Calculated properties

At the r²SCAN+U level, Cs₃CoF₆ (cesium cobalt fluoride) (I4/m) shows a magnetic moment of 0.0 μ_B/atom. At the r²SCAN+rVV10 level, KNbI₆ (potassium niobium iodide) (R-3) shows a magnetic moment of 0.0 μ_B/atom. At the r2SCAN meta-GGA level, BaFeO₃ (barium iron oxide) (R3m) shows a magnetic moment of 0.0 μ_B/atom. When BaFeO3 (cubic perovskite, Pm-3m) is measured, the saturation moment per atom is 0.7 μB (powder, in a saturating field, magnetisation). According to r2SCAN meta-GGA, ScTiFe2 (Fm-3m) has a magnetic moment of 0.5 μ_B/atom. According to r2SCAN meta-GGA, MgTi₂Si₂ (magnesium titanium silicide) (P4/mbm) has a magnetic moment of 0.0 μ_B/atom. At the HSEsol level, Sr3Bi2Si3O12 (P-3) shows a magnetic moment of 0.0 μ_B/atom. At the r²SCAN+U+rVV10 level, MnSbF₈ (Pbam) shows a magnetic moment of 0.0 μ_B/atom. At the GGA-PBE level, La₂Mn₂Si₂C (C2/m) shows a magnetic moment of 0.0 μ_B/atom.